Calculations on Ga2Al2PSb2As in C2 with vdW-DF-cx yield a calculated band-gap energy of 0.80 eV.

With evGW@r²SCAN, we obtain for Rb3BAs2 in C2/c a calculated band-gap energy of 3.00 eV.

Calculations on orthorhombic Al2NiLa in Cmcm with DFT (LDA) yield a calculated band-gap energy of 0.00 eV.

Calculations on Tl2HSeBr in P21/m (+1.2% biaxial strain in the (001) plane) with M05-2X yield a calculated band-gap energy of 4.46 eV.

With DD-RSH-CAM, we obtain for monoclinic ZrLi2RbKTe4 in P2 a calculated band-gap energy of 3.02 eV.

Calculations on orthorhombic NiMgO2 in Pmmm (uniaxial strain ε = -1.5% along [001]) with DD-RSH-CAM yield a calculated band-gap energy of 5.45 eV.

With DFT-HSE06, we obtain for orthorhombic Si7C in Pmm2 (uniaxial strain ε = -2.4% along [100]) a calculated band-gap energy of 0.00 eV.

With ωB97X, we obtain for tetragonal ordered Ga0.25Al0.75N in P-4m2 (under biaxial strain of -1% in the (100) plane) a calculated band-gap energy of 9.63 eV. Experiment gives Ga0.25Al0.75N (alloy, wurtzite, P63mc) a band gap of 5.25 eV (film, 300 K, deep-UV photoluminescence).

Calculations on Ca2YGa3 in P4/mmm with HISS yield a calculated band-gap energy of 0.00 eV.

With DFT-HSE06, we obtain for tetragonal AuTiSc2C in P4/mmm (external pressure of 4 GPa) a calculated band-gap energy of 0.00 eV.

With AK13, we obtain for SrAl2S4 in I422 (+1.6% biaxial strain in the (110) plane) a calculated band-gap energy of 5.06 eV.

With HSE12s, we obtain for trigonal Zr2Se in P-3m1 (using the Zr2S cell parameters) a calculated band-gap energy of 0.00 eV.

With DFT-HSE06, we obtain for rhombohedral SnMgBr6 in R-3 (under biaxial strain of +1.5% in the (0001) plane) a calculated band-gap energy of 2.25 eV.

With DFT-r2SCAN, we obtain for BaAg2Si2 in I4/mmm a calculated band-gap energy of 0.00 eV.

Calculations on Mg2Ge4S3Se3 in Cm with TM yield a calculated band-gap energy of 0.58 eV.

Calculations on orthorhombic AgLiSe in Cmme (using the LiAgS cell parameters) with B1WC yield a calculated band-gap energy of 2.32 eV.

With DFT-HSE06, we obtain for orthorhombic ZnAuTa2 in Cmm2 a calculated band-gap energy of 0.00 eV.

With r²SCAN0, we obtain for cubic magnesium hexafluorozirconate a calculated band-gap energy of 10.46 eV.

With WC, we obtain for tetragonal AuNiTi2 in P4mm a calculated band-gap energy of 0.00 eV.

Calculations on trigonal Be7CdS5Se3 in P3m1 with WC yield a calculated band-gap energy of 1.84 eV.

With r²SCAN+D3(BJ)-ATM, we obtain for tetragonal SnCdNa2O4 in I-4 a calculated band-gap energy of 2.11 eV.

Calculations on trigonal Zn3CdMg2S6 in P3m1 with mTASK yield a calculated band-gap energy of 2.06 eV.

With TPSS, we obtain for cubic GaPdHfLi in F-43m (using the LiTiPdGa cell parameters) a calculated band-gap energy of 1.00 eV.

With DFT-HSE06, we obtain for hexagonal AlMo4TiC2 in P-6m2 a calculated band-gap energy of 0.00 eV.